First-principles data

| Crystal | Space group | Case | lab value | Theory | Remark | Electron affinity [eV] |
|---|---|---|---|---|---|---|
| Ba$_2$SnPbO$_6$ | I4/m | (100) slab, film thickness 8.9 Å | - | GGA-PBEsol | - | 5.44 |
| rutile-type SiO$_2$ | - | (100) slab, film thickness 8.4 Å | SiO2 (amorphous): electron affinity = 0.9 eV (298 K) | HSEsol | - | 3.48 |
| SnGeO4 | P-421m | (100) surface, 4.7 Å film | - | DFT-LDA | - | 6.21 |
| orthorhombic KCNS | - | (010) slab, film thickness 9.9 Å | - | r²SCAN | - | 1.47 |
| ZrSSe | P3m1 | 2D sheet, layer count 3 | - | PBE+D3(BJ) | doubtful | 5.29 |
| ordered Sn$_{0.5}$Ge$_{0.5}$ | F-43m | (110) slab, 4.4 Å film with H-terminated surfaces | - | GGA-PBE | - | 3.53 |
| InGaS2 | P63mc | sheet, 2 layers | - | r²SCAN | doubtful | 4.06 |
| CaZn$_2$AsSb | P3m1 | (11-20) slab, film thickness 8.5 Å | - | GGA-PBEsol | - | 3.37 |
| YSc2N3 | Cmcm | (001) surface, 11.7 Å film | - | GGA-PBE | - | 3.11 |
| Pb2SeTe | R-3m | (11-20) surface, 6.7 Å film | - | LAK | - | 4.39 |
| ferroelectric orthorhombic HfO$_2$ | - | (100) slab, film thickness 5.3 Å | HfO2 (phase not stated): electron affinity = 2.7 eV | GGA-PBE | - | 3.06 |
| BiSbSe$_3$ | Pnma | (100) slab, film thickness 11.6 Å | - | PW91 | - | 4.43 |
| HfSiC$_2$ | R3m | (11-20) slab, film thickness 8.3 Å | - | r²SCAN | - | 2.89 |
| PtS2 | P-3m1 | sheet, 2 layers | - | DFT-LDA | - | 4.95 |
| beta-GaS | - | 2D sheet, 1-layer slab | - | revPBE+D3(BJ) | - | 3.58 |
| SnGeS2 | Cm | (010) surface, 7.9 Å film | - | HSE03 | - | 3.67 |
| cubic BaF2 | Fm-3m | (111) surface, 14.5 Å film | - | GGA-PBE | - | 1.13 |
| InAs | - | slab cut parallel to the (110) plane, ≈13 Å thick, As → Sb substitution at the outermost As sites | - | RPBE | - | 4.11 |
| A-type Y$_2$O$_3$ | P-3m1 | (11-20) slab, film thickness 5.5 Å | Y2O3 (Ia-3): electron affinity = 1.84 eV | HSE06@PBE | - | 1.41 |
| GaAlO$_3$ | R3c | (11-20) slab, film thickness 9.8 Å | - | vdW-DF | - | 4.86 |
| α-GeSe | - | 2D sheet, layer count 3 | GeSe (Pnma): electron affinity = 4.27 eV (ionisation energy less the band gap) | DFT-LDA | - | 3.92 |
| B1 MgTe | - | (001) slab, film thickness 17.9 Å | - | TPSS | - | 4.15 |
| ordered Ga$_{0.8}$Al$_{0.2}$P | Imm2 | (100) slab, film thickness 7.8 Å | - | r2SCAN+D3(BJ) | - | 4.12 |
| ordered Cd$_{0.5}$Zn$_{0.5}$S | P3m1 | (11-20) slab, film thickness 9.8 Å | - | PBE+D3 | - | 4.06 |